Task: estimate the MACE-MPA-0 (machine-learned potential) result for CoAl5 [P4/mmm].
Answer: cell volume per atom 14.7 Å^3/atom

Task: estimate the PET-MAD-S 1.6 (machine-learned potential) result for orthorhombic Hf₂Ti₃SiCN₃ [Imm2].
Answer: cell volume per atom 12.8 Å^3/atom

Q: What does MACE-MPA-0 (machine-learned potential) give for NiCuAl [Cm]?
A: The cell volume per atom is 12.3 Å^3/atom.

In experiments on unstrained BaFe2As2 (I4/mmm), the volume is 20.43 Å³/atom (293 K, diffraction).
Q: What does PET-OMat-S (machine-learned potential) give for tetragonal Ba122 ([001] axis strained uniaxially by -0.8%)?
A: The cell volume per atom is 20.1 Å^3/atom.

Q: What does DFT-LDA give for Ga4Al2N3As3 [P3m1]?
A: The cell volume per atom is 16.0 Å^3/atom.

Q: What does DFT-LDA give for trigonal Sn₄Si₄C₅Ge₃ [P3m1] (at a pressure of 1.5 GPa)?
A: The cell volume per atom is 16.1 Å^3/atom.

Experimentally, Ag (Fm-3m) has a volume of 16.87 Å³/atom (diffraction).
Task: estimate the CHGNet 0.3.0 (machine-learned potential) result for face-centered cubic silver.
Answer: cell volume per atom 18.0 Å^3/atom

Task: estimate the GGA-PBE result for orthorhombic HfZr₃Se₈ [C222].
Answer: cell volume per atom 27.1 Å^3/atom

Task: estimate the PET-OMAD-S (machine-learned potential) result for trigonal WMoAl₁₀ [P312] (-2% isotropic strain within the (0001) plane).
Answer: cell volume per atom 14.7 Å^3/atom

Task: estimate the SevenNet-l3i5 (machine-learned potential) result for rhombohedral Pd₃Cu₃Sn₂ [R3̄m].
Answer: cell volume per atom 15.8 Å^3/atom

In experiments on InN (P63mc), the volume is 15.39 Å³/atom (diffraction).
Task: estimate the GGA-PBEsol result for cubic indium nitride (InN) [F4̄3m].
Answer: cell volume per atom 15.5 Å^3/atom

Q: What does GGA-PBE give for orthorhombic Nb₂P₅ [Pnma]?
A: The cell volume per atom is 16.0 Å^3/atom.

Q: What does GGA-PBEsol give for trigonal In₂GaAs₂Sb [P3m1]?
A: The cell volume per atom is 28.3 Å^3/atom.

Q: What does GGA-PBEsol give for tetragonal PbCaW₂S₆ [P4/mmm]?
A: The cell volume per atom is 20.6 Å^3/atom.

Experimentally, Gd2O3 (Ia-3) has a volume of 15.70 Å³/atom (diffraction).
Task: estimate the GGA-PBEsol result for B-type gadolinium oxide.
Answer: cell volume per atom 14.2 Å^3/atom

Q: What does PET-OMat-S (machine-learned potential) give for CsYCr2O6 [P4/mmm]?
A: The cell volume per atom is 12.1 Å^3/atom.

Q: What does MACE-MPA-0 (machine-learned potential) give for trigonal Co₃Ag₂Cu [P3m1] (+1.6% isotropic strain within the (0001) plane)?
A: The cell volume per atom is 14.0 Å^3/atom.

Q: What does GGA-PBE give for orthorhombic Ba₂Sn [Pnma] ([001] axis strained uniaxially by +3%)?
A: The cell volume per atom is 45.3 Å^3/atom.

Task: estimate the PBE+D3(BJ) result for tetragonal zirconium disulfide (ZrS₂) [I4₁/amd].
Answer: cell volume per atom 22.8 Å^3/atom

Task: estimate the GGA-PBEsol result for cubic BaSrHfSnO₆ [F4̄3m].
Answer: cell volume per atom 13.9 Å^3/atom

Experimentally, TlCl (Pm-3m) has a volume of 29.68 Å³/atom (diffraction).
Q: What does rSCAN give for cubic thallium chloride (TlCl) [Fm3̄m]?
A: The cell volume per atom is 32.9 Å^3/atom.

Task: estimate the PET-OMAD-S (machine-learned potential) result for ThCr2Si2-type LaPd₂As₂ (+1% isotropic strain within the (001) plane).
Answer: cell volume per atom 19.3 Å^3/atom

Task: estimate the PET-OMat-S (machine-learned potential) result for orthorhombic WMoCu₅Ir [Amm2].
Answer: cell volume per atom 13.3 Å^3/atom

Task: estimate the SevenNet-l3i5+D3(BJ) (machine-learned potential) result for rhombohedral TiYLu₂O₆ [R32].
Answer: cell volume per atom 13.4 Å^3/atom

Q: What does EAM (force field) give for WMo5 [P4/mmm] (-1.6% uniaxial strain along [001])?
A: The cell volume per atom is 15.6 Å^3/atom.

When Ca (Fm-3m) is measured, the volume is 43.93 Å³/atom (298 K, diffraction).
Q: What does SevenNet-l3i5 (machine-learned potential) give for alpha-calcium?
A: The cell volume per atom is 42.3 Å^3/atom.

Task: estimate the PET-OMat-S (machine-learned potential) result for PbCaFeTaO6 [F-43m] (at 3 GPa).
Answer: cell volume per atom 12.2 Å^3/atom

Experiment gives NaAgO (I-4m2) a volume of 17.37 Å³/atom (diffraction).
Task: estimate the SevenNet-0 (machine-learned potential) result for NaAgO [F-43m].
Answer: cell volume per atom 15.5 Å^3/atom

Task: estimate the r²SCAN+D3(BJ) result for orthorhombic AlB₇P₈ [Fmm2].
Answer: cell volume per atom 17.0 Å^3/atom

Q: What does PET-OMat-S (machine-learned potential) give for rhombohedral TaTiSi₂ [R3̄m]?
A: The cell volume per atom is 16.8 Å^3/atom.

Task: estimate the PET-OMAD-S (machine-learned potential) result for monoclinic In₂AlBN₄ [Cm].
Answer: cell volume per atom 11.5 Å^3/atom

In experiments on CuAlSe2 (I-42d), the volume is 21.54 Å³/atom (diffraction).
Task: estimate the SevenNet-l3i5+D3(BJ) (machine-learned potential) result for chalcopyrite CuAlSe2 [I-42d].
Answer: cell volume per atom 21.3 Å^3/atom